We ran LDA+SOC on orthorhombic WTaAs<sub>2</sub> in Pmm2 and found that its theoretical energy band gap is 0.00 eV. We ran GGA-PBE on GeSi2N4 in Pm (+0.5% uniaxial strain along [010]) and found that its volume is 11.3 Å3/atom. When rhombohedral BiNaO<sub>2</sub> in R-3m (+3% biaxial strain in the (10-10) plane) is calculated with SevenNet-0+D3(BJ) (machine-learned potential), the volume is 15.6 Å3/atom. Experimentally, unstrained BiNaO2 (C2/c) has a volume of 15.60 Å³/atom (diffraction). When rhombohedral AuInSb<sub>2</sub> in R3m is calculated with PBE+D3(BJ), the elastic constant C<sub>44</sub> is 0.68 GPa. When tetragonal CuLaOSe in P4/nmm is calculated with GW (G0W0@PBE), the theoretical minimum direct band gap is 2.276 eV. In experiments on CuLaOSe (P4/nmm), the band gap is 2.8 eV (direct). When trigonal Ga<sub>3</sub>In<sub>3</sub>N<sub>4</sub>As<sub>2</sub> in P3m1 (-0.5% biaxial strain in the (10-10) plane) is calculated with PET-OMAD-S (machine-learned potential), the volume is 16.9 Å3/atom. When orthorhombic Pb<sub>2</sub>Cs<sub>2</sub>ClBr<sub>5</sub> in Fmm2 (-1.6% biaxial strain in the (010) plane) is calculated with LDA, the volume is 35.1 Å3/atom. When monoclinic CdSiSe<sub>3</sub> in Cm (at 1.5 GPa) is calculated with LDA, the theoretical energy band gap is 0.15 eV. We ran GGA-PBEsol on orthorhombic AlGaNSb in Pmm2 and found that its E<sub>f</sub> is -0.18 eV per atom. When thortveitite (Sc<sub>2</sub>Si<sub>2</sub>O<sub>7</sub>) (+3% biaxial strain in the (001) plane, other dimensions held) is calculated with GGA-PBEsol (remark: doubtful: the differences between the cells may be largely numerical noise or rounding), the electron band mass is 2.12 m₀. When 2H-WSe<sub>2</sub> in P6<sub>3</sub>/mmc (-1.6% biaxial strain in the (0001) plane) is calculated with PBE+D3(BJ), the volume is 19.4 Å3/atom. Experiment gives unstrained WSe2 (P63/mmc) a volume of 20.15 Å³/atom (diffraction). When orthorhombic B<sub>2</sub>NAs in Pmm2 is calculated with HSE06@PBE, the theoretical energy band gap is 1.36 eV. We ran PET-OMAD-S (machine-learned potential) on trigonal GaInBAs<sub>3</sub> in P3m1 (remark: without LO-TO splitting) and found that its highest-frequency Γ mode without LO–TO splitting is 607 1/cm. When Ga3P2As in P3m1 (+1.6% biaxial strain in the (0001) plane) is calculated with GGA-PBEsol, the directional harmonic mean hole mass ⟨1/m<sub>h</sub>*⟩⁻¹ is 0.185 m₀, the strain-induced change in total energy is 5.737 meV per atom and the mean in-plane stress σ<sub>∥</sub> (positive = tensile) is 2.776 GPa. When tetragonal BiBa<sub>2</sub> in I4/mmm (+2% biaxial strain in the (001) plane) is calculated with GGA-PBE, the theoretical energy band gap is 0.00 eV. We ran GGA-PBEsol on rhombohedral ordered Sn<sub>0.125</sub>Ge<sub>0.875</sub> in R3 (+1.2% biaxial strain in the (0001) plane) and found that its density of electronic states g(E) within roughly 0.2 eV on either side of the Fermi level is 0.271 states/eV per atom. We ran GGA-PBEsol on orthorhombic CdLaLiSb<sub>2</sub> in Pmmm and found that its E<sub>f</sub> is -0.61 eV per atom. We ran PET-OMat-S (machine-learned potential) on a two-dimensional (2D) nanosheet of SnSb<sub>2</sub>Te<sub>4</sub> (+1.6% biaxial strain in its plane) (remark: without LO-TO splitting) and found that its highest-frequency Γ mode without LO–TO splitting is 151 1/cm. We ran GGA-PBEsol on tetragonal ordered W<sub>0.75</sub>Mo<sub>0.25</sub>O<sub>3</sub> in I4mm (+1.2% biaxial strain in the (001) plane) (remark: doubtful) and found that its electron band mass is 0.23 m₀. We ran MACE-MPA-0 (machine-learned potential) on tetragonal TiNiY<sub>2</sub>O<sub>6</sub> in P4/mmm (remark: not the ground state) and found that its volume is 11.6 Å3/atom. We ran GFN1-xTB (tight binding) on tetragonal ordered Sn<sub>0.0625</sub>Ge<sub>0.0625</sub>Si<sub>0.875</sub> in P-42m (-3% uniaxial strain along [100]) and found that its volume is 22.4 Å3/atom. We ran MACE-MPA-0 (machine-learned potential) on ZrNbN2 in P4/mmm (+3.6% biaxial strain in the (001) plane) and found that its volume is 12.2 Å3/atom. We ran MACE-MPA-0 (machine-learned potential) on hexagonal Co<sub>3</sub>Zr<sub>3</sub>Ge<sub>2</sub>Si in P-6 and found that its B<sub>0</sub> is 168 GPa. We ran GGA-PBEsol on orthorhombic ordered Mg<sub>0.25</sub>Zn<sub>0.75</sub>O in Amm2 (-2% uniaxial strain along [100]) and found that its volume is 12.4 Å3/atom. We ran GGA-PBE on SiO2 in Fd-3m (+1% biaxial strain in the (110) plane) and found that its crystal density is 1.899 g/cm^3, its average nearest-neighbor distance ⟨d<sub>NN</sub>⟩ is 1.621 angstrom, its shortest bond length from Si to its first coordination sphere is 1.618 angstrom, its distance from Si to its farthest first-shell neighbor is 1.625 angstrom and its strain perpendicular to the (110) plane is -0.829 %. As measured, unstrained SiO2 (β-cristobalite, Fd-3m) has a density of 2.2 g/cm³ (high-temperature form). We ran PET-OMAD-S (machine-learned potential) on trigonal Al<sub>2</sub>InSc<sub>3</sub>N<sub>6</sub> in P3m1 (at 8 GPa) and found that its volume is 10.1 Å3/atom. When Y2CrCoO6 in P-6m2 is calculated with MACE-MPA-0 (machine-learned potential), the volume is 12.7 Å3/atom. When trigonal Al<sub>3</sub>CuIr in P3m1 is calculated with GGA-PBEsol, the (ρλ)_c is 27.43 10⁻¹⁶ Ω m². We ran r²SCAN on monoclinic FeNaO<sub>2</sub> in C2/m and found that its maximum spin magnetic moment on a single atom is 4.055 Bohr magnetons. Measurements on FeNaO2 (β, Pna21) find an ordered moment of 4.2 μB (for Fe, 290 K). When tetragonal SnSi<sub>2</sub>CGe<sub>2</sub> in I-4m2 (+0.8% biaxial strain in the (001) plane) is calculated with GGA-PBEsol (remark: doubtful), the density of electronic states g(E) within roughly 0.2 eV on either side of the Fermi level is 0.307 states/eV per atom and the strain-induced change in total energy is 0.397 meV per atom. We ran GFN1-xTB (tight binding) on hexagonal NbMoW<sub>2</sub>S<sub>8</sub> in P-6m2 and found that its B<sub>0</sub> is 58 GPa. We ran LDA on trigonal InSc<sub>2</sub>N<sub>3</sub> in P-3m1 and found that its volume is 11.3 Å3/atom.